When Al1 Se3 Y1 (No. 14) is calculated with HSE06, the theoretical minimum vertical gap between the valence and conduction bands is 2.75 eV and the theoretical band-gap energy (incl. SOC) is 2.67 eV.

When Ag1 Ga1 Se4 Sn1 (No. 82) is calculated with HSE06, the theoretical minimum vertical gap between the valence and conduction bands is 1.86 eV and the theoretical band-gap energy (incl. SOC) is 1.74 eV. Experimentally, Ag1 Ga1 Se4 Sn1 (tetragonal) has a band gap of 1.7 eV.

We ran HSE06 on Ho1 Se3 Tl3 (No. 11) (remark: 4f levels left out) and found that its theoretical minimum vertical gap between the valence and conduction bands is 2.04 eV and its theoretical band-gap energy (incl. SOC) is 1.12 eV.

We ran HSE06 on AgCdGaS3 (Cm) and found that its theoretical minimum vertical gap between the valence and conduction bands is 1.56 eV and its theoretical band-gap energy (incl. SOC) is 1.54 eV.

We ran r2SCANh on Ag1 Ir1 O8 S2 (No. 12) and found that its theoretical minimum vertical gap between the valence and conduction bands is 3.25 eV, its ρ is 5.44 g/cm^3 and its energy above the convex hull of competing phases is -16 meV atom⁻¹.

When B1 I1 N2 Sr2 (No. 11) is calculated with HSE06, the theoretical minimum vertical gap between the valence and conduction bands is 3.80 eV and the theoretical band-gap energy (incl. SOC) is 3.65 eV.

We ran HSE06 on Gd3 O6 Sc1 (No. 206) and found that its theoretical minimum vertical gap between the valence and conduction bands is 4.92 eV.

When Ag2 Cd1 O4 Si1 (No. 82) is calculated with HSE06, the theoretical minimum vertical gap between the valence and conduction bands is 2.23 eV and the theoretical band-gap energy (incl. SOC) is 1.23 eV.

When Li4 Nb2 O16 Ti3 V3 (No. 8) is calculated with r2SCAN, the theoretical minimum vertical gap between the valence and conduction bands is 0.24 eV.

When SrZnNi(PO4)2 (P-1) is calculated with r2SCAN+U, the theoretical minimum vertical gap between the valence and conduction bands is 4.18 eV and the theoretical band-gap energy (incl. SOC) is 4.17 eV.

We ran HSE06 on MgZn2Se3 (Imm2) and found that its theoretical minimum vertical gap between the valence and conduction bands is 2.82 eV.

We ran HSE06 on BiSc3S6 (P21/m) and found that its theoretical minimum vertical gap between the valence and conduction bands is 2.45 eV.

When Cu1 S2 Sb1 (No. 62) is calculated with HSE06, the theoretical minimum vertical gap between the valence and conduction bands is 1.63 eV and the theoretical band-gap energy (incl. SOC) is 1.55 eV. Experiment gives it a smallest direct gap of 1.45 eV (powder, diffuse reflectance) and an optical gap of 1.5 eV (surface oxidised to antimony oxide, optical measurements).

We ran HSE06 on F1 N1 Si1 (No. 31) and found that its theoretical minimum vertical gap between the valence and conduction bands is 6.86 eV.

We ran HSE06 on S1 Sb1 (No. 14) and found that its theoretical minimum vertical gap between the valence and conduction bands is 1.87 eV and its theoretical band-gap energy (incl. SOC) is 1.79 eV.

When Li2 O13 Ti6 (No. 12) is calculated with HSE06, the theoretical minimum vertical gap between the valence and conduction bands is 4.69 eV, the ρ is 3.28 g/cm^3 and the energy above the convex hull of competing phases is 16 meV atom⁻¹. Experimentally, it has a band gap of 3.52 eV (powder).